{"compound": "SbNbO4", "space_group": "Cmmm, orthorhombic", "system": "under 8 GPa pressure", "method": "LDA", "volume [Å³/atom]": 12.4, "lab value": "SbNbO4 (Pna21) at ambient pressure: volume 13.47 Å³/atom (diffraction)"}
{"compound": "R-Nb2O5", "space_group": "C2/m", "method": "PBEsol", "volume [Å³/atom]": 13.9, "lab value": "volume 14.64 Å³/atom (diffraction)"}
{"compound": "L12 Ag3Au", "space_group": "Pm-3m", "system": "on the lattice of Ag3In", "method": "PBEsol", "calculated bandgap [eV]": 0.00}
{"compound": "YScAl4N6", "space_group": "Cm, monoclinic", "system": "+1.5% equibiaxial strain in (001)", "method": "SCAN", "hole conductivity effective mass (directional harmonic mean) [mₑ]": 0.532}